First-principles data

Task: estimate the DFT-HSE06 result for tetragonal ZnCdS2 (P-4m2).
Answer: energy of formation -0.9 eV per atom

Task: estimate the DFT-r2SCAN result for neutral Vac_O in orthorhombic Ba3ZnNb2O9 (barium zinc niobate) (Cmmm) (under oxygen-rich conditions).
Answer: defect formation energy 4.9 eV

Q: What does G0W0 with spin-orbit coupling give for monoclinic Rb2WO4 (rubidium tungstate) (C2/m)?
A: The theoretical band gap is 7.4 eV.

Task: estimate the r2SCAN+rVV10 result for IrB26N27 (Cm).
Answer: density 2.96 g/cm³, energy above competing phases 87 meV/atom and cohesive energy 6.84 eV/atom

Task: estimate the DFT-HSE06 result for tetragonal Be2SrN2 (I4/mcm).
Answer: energy of formation -1.1 eV per atom

Task: estimate the DFT-r2SCAN result for orthorhombic Ga4Ba5Se10 (Cmme).
Answer: volume 29 Å³ per atom

Task: estimate the DFT-r2SCAN result for tetragonal BeCu2GeS4 (I-4).
Answer: volume 17 Å³ per atom

Q: What does DFT-r2SCAN give for BaSn3 (P63/mmc)?
A: The bulk modulus is 33 GPa.

Task: estimate the DD-RSH-CAM with spin-orbit coupling result for Cu2MgSiSe4 (I-4).
Answer: theoretical band gap 2.7 eV

Q: What does DFT-r2SCAN give for H_i in monoclinic In21Pd10Ho4 (C2/m) (remark: 4f moments left out)?
A: The binding energy of one added H atom is -0.37 eV, the volume that one added H atom takes up is 3.5 Å³ and the change of the cell's net moment with one H atom added is 0.00 μB.

Task: estimate the r2SCAN+rVV10 result for orthorhombic CuCsSe4 (P212121).
Answer: volume 29 Å³ per atom

Task: estimate the DFT-r2SCAN result for He_i in cubic IrFe15 (Pm-3m).
Answer: binding energy of one added He atom -4.10 eV, volume that one added He atom takes up 8.1 Å³ and change of the cell's net moment with one He atom added 0.40 μB

Q: What does DFT-r2SCAN give for monoclinic MoCaSr2O6 (P21/c)?
A: The volume is 14 Å³ per atom.
Experiment gives MoCaSr2O6 (P21/c) a volume of 13.79 Å³/atom (diffraction).

Q: What does DFT-r2SCAN give for LaCu2 (P6/mmm)?
A: The net moment is 0.0 μB per atom.

Task: estimate the DFT-HSE06 result for tetragonal Zn2SiSe4 (I-42m).
Answer: energy of formation -0.7 eV per atom

Q: What does r2SCAN, against HSE06's band edges give for H_i in tetragonal HgMgSi2P4 (I-4)?
A: The defect's donor level, below the conduction-band bottom is 0.61 eV, the defect's deepest level, from the nearer band edge is 0.61 eV, the defect's acceptor level, above the valence-band top is 1.59 eV and the formation energy of interstitial H⁺ at the valence-band top is 0.20 eV.

Task: estimate the r2SCAN+rVV10 result for tetragonal SnGa2MgN4 (I-42m).
Answer: net moment 0.0 μB per atom

Q: What does DFT-r2SCAN give for tetragonal Ga4CdCu15 (P4/mmm)?
A: The energy of formation is -0.1 eV per atom.

Task: estimate the r2SCAN+rVV10 result for the (11-1) monoclinic GeIr2O6 surface (C2/m).
Answer: surface energy 1.8 J/m²

Q: What does DFT-r2SCAN give for monoclinic Hg5Ni2Sc4 (P2/m)?
A: The shear modulus is 34 GPa and the Young's modulus is 89 GPa.

Task: estimate the DFT-HSE06 result for rhombohedral GaNaCs2F6 (R-3m).
Answer: theoretical least direct gap 8.82 eV

Task: estimate the r2SCAN+rVV10 result for monoclinic InCu2Te3 (Cc).
Answer: density 6.21 g/cm³, energy above competing phases 2 meV/atom, cohesive energy 3.31 eV/atom and states at Fermi level 0.41 per eV per atom

Task: estimate the DFT-r2SCAN result for monoclinic HfGe2O6 (C2/c).
Answer: shear modulus 49 GPa and Young's modulus 125 GPa

Task: estimate the GW (G₀W₀@r2SCAN) result for BaCuSiTe3 (Pc) (start: r²SCAN).
Answer: theoretical band gap 2.2 eV
When BaCuSiTe3 (monoclinic) is measured, the band gap is 1.65 eV.

Q: What does DFT-r2SCAN give for cubic Pt7Ni (Fm-3m)?
A: The largest atomic moment is 1.15 μB, the magnetisation is 0.00 T, the size of the spin polarisation at Fermi level is 0.00 % and the lead of parallel spins over the best other order is -29 meV per magnetic atom.

Task: estimate the DFT-r2SCAN result for orthorhombic PdNi4 (Immm).
Answer: energy of formation 0.0 eV per atom

Q: What does r2SCAN+rVV10 give for tetragonal Al2Zr3 (P42/mnm) (remark: the magnetic order is undecided)?
A: The largest atomic moment is 0.08 μB, the magnetisation is 0.03 T, the size of the spin polarisation at Fermi level is 7 % and the lead of parallel spins over the best other order is 1 meV per magnetic atom.

Task: estimate the r2SCAN+rVV10 result for monoclinic Al2Te5 (C2/m).
Answer: bulk modulus 20 GPa

Task: estimate the DFT-r2SCAN result for LiRh (Pm-3m).
Answer: bulk modulus 109 GPa

Task: estimate the G0W0 with the Bethe-Salpeter equation (from r2SCAN) result for NaAlP2S6 (Fdd2).
Answer: theoretical optical gap by G0W0 and the Bethe-Salpeter equation 3.80 eV, energy of the lowest direct exciton by G0W0 and the Bethe-Salpeter equation 3.86 eV and theoretical binding energy of the exciton that the optical gap counts 0.72 eV

Q: What does r2SCAN+rVV10 give for cubic ZnCd3S4 (P-43m)?
A: The density is 4.70 g/cm³, the energy above competing phases is 12 meV/atom and the cohesive energy is 3.06 eV/atom.

Q: What does r2SCAN+rVV10 give for monoclinic BiLa3O2 (C2/m)?
A: The net moment is 0.2 μB per atom.